Calculated properties

wurtzite indium arsenide by MACE-MPA-0+D3(BJ) (machine-learned potential) -> volume per atom 28.8 Å³/atom [lab value: InAs (F-43m): volume = 27.79 Å³/atom (diffraction)]
KBe2BO3F2 (space group R32), neutral B vacancy, 36-atom cell, from the pure elements by PBEsol -> energy of formation 11.72 eV
ZrPtGe2 (space group Pmn21), (100) surface, 8.1 Å film by PBEsol -> mean distance to the closest neighbouring atom 2.591 Å, separation of the film's two opposite outermost atomic planes 6.452 Å, shortest nearest-neighbor distance 2.479 Å
β-aluminum fluoride, neutral fluorine vacancy (site 2 of 4), 24-atom supercell, F-rich conditions by PBE -> energy of formation 6.65 eV
rhombohedral Ga$_{3}$Al$_{2}$P$_{3}$As$_{2}$(11$\bar{2}$0) surface (space group R3m), 7.8 Å thick by PBE -> computed band gap E$_{g}$ 1.17 eV
triclinic Si$_{6}$GeC$_{3}$Sn$_{2}$ (space group P1) by PBE (remark: doubtful: it includes the strain energy of another functional's geometry) -> ΔE$_{mix}$ vs. Cm Si$_{3}$Ge$_{2}$Sn and Cm Si$_{3}$C$_{2}$Sn 67.34 meV per atom
tetragonal LaSi$_{2}$NbO$_{8}$(100) surface (space group I$\bar{4}$m2), 3.4 Å thick by HSE06@PBE -> computed direct gap E$_{g}$,dir 3.489 eV
Li16Nb2N8O (space group R-3), neutral Li vacancy (next to 6 Li and 4 N), 27-atom cell by PBE -> total spin magnetic moment of the cell 0.999 μB, largest atomic spin magnetic moment 0.147 μB